crystal; symmetry; case; functional; remark; result; experimental value
Zn₁₄Co₃Y₂; R-3m, no. 166; -; r²SCAN; -; bulk elastic modulus 103 GPa; -
Y2ZrSnO6; C2; -; HSE06; -; "theoretical minimum vertical gap between the valence and conduction bands 3.14 eV; theoretical electronic band gap E_g with SOC included 2.99 eV"; -
AgAt; F-43m; -; r2SCAN+rVV10; with spin-orbit coupling; decomposition energy ΔE_d (compound minus competing phases) 79 meV atom⁻¹; -
Ti6CuGa; I4/mmm; -; r²SCAN; -; V/N 16.1 Å³ per atom; -
Pd₂CoHf; P4/mmm, no. 123; -; PBEsol; -; bulk elastic modulus 203 GPa; -
ZnPtS2; Pnnm; -; r2SCAN+rVV10; -; V/N 18.6 Å³ per atom; -
ramsdellite TiO2; Pnma; -; DD-r2SCANH; -; theoretical bandgap energy 4.50 eV; TiO2 (anatase, I41/amd): band gap = 3.2 eV
Co₈Ge; I4/mmm, no. 139; -; PBEsol; -; V/N 10.6 Å³ per atom; -
TiCrGd₂O₆; P2₁/c, no. 14; -; r2SCAN+U; -; formation energy from the elements -3.35 eV atom⁻¹; -
Fe₅Y₂Li₃Te₁₀; C2/m, no. 12; -; r²SCAN; -; formation energy from the elements -0.63 eV atom⁻¹; -
Ni₂CuO₄; P-1, no. 2; -; r2SCAN+U+rVV10; -; V/N 10.0 Å³ per atom; -
FeSr₂LiN₂; P4₂/mmc, no. 131; -; r²SCAN; -; V/N 18.1 Å³ per atom; -
GaMn₄V₃; R3, no. 146; -; r²SCAN; -; "ρ_calc 6.69 g/cc; decomposition energy ΔE_d (compound minus competing phases) 111 meV atom⁻¹; E_coh per atom 3.89 eV atom⁻¹; DOS at the Fermi level 0.60 per eV per atom"; -
Ni₂CoW; Pmmn, no. 59; -; r²SCAN; -; bulk elastic modulus 255 GPa; -
FeCuBaF₆; P2₁2₁2₁, no. 19; -; r2SCAN+U; -; "maximum atomic magnetic moment μ_max 3.48 μB; net magnetization 0.00 T; E(lowest non-FM order) − E(FM) -4 meV per magnetic atom"; -
Hf₂SiN₄; C2/m, no. 12; -; r²SCAN; -; net spin moment 0.00 μB/atom; -
CuNiO3; Cmmm; -; r²SCAN; -; V/N 9.3 Å³ per atom; -
Ga₃Fe₅; I4/mmm, no. 139; (301) surface; r²SCAN; -; γ_surf 1.74 J m-2; -
Ti2V3N5; C2/m; -; r²SCAN; -; formation energy from the elements -1.55 eV atom⁻¹; -
Mn₃MgGe₂; P4mm, no. 99; -; r²SCAN; the magnetic order is undecided; "maximum atomic magnetic moment μ_max 4.23 μB; net magnetization 0.56 T; modulus of the electron spin polarization P(E_F) 24 %; E(lowest non-FM order) − E(FM) -60 meV per magnetic atom"; -
CuZrO3; P21/m; -; r²SCAN; -; net spin moment 0.00 μB/atom; -
CrGdO₄; I4₁/amd, no. 141; -; r2SCAN+U; -; "ρ_calc 5.56 g/cc; decomposition energy ΔE_d (compound minus competing phases) -6 meV atom⁻¹"; -
SnHfCuO₅; P3m1, no. 156; -; r2SCAN+rVV10; -; "ρ_calc 7.34 g/cc; decomposition energy ΔE_d (compound minus competing phases) 296 meV atom⁻¹; E_coh per atom 5.65 eV atom⁻¹; DOS at the Fermi level 0.20 per eV per atom"; -
CuPd₃Ni₄; P4mm, no. 99; -; r²SCAN; -; V/N 12.4 Å³ per atom; -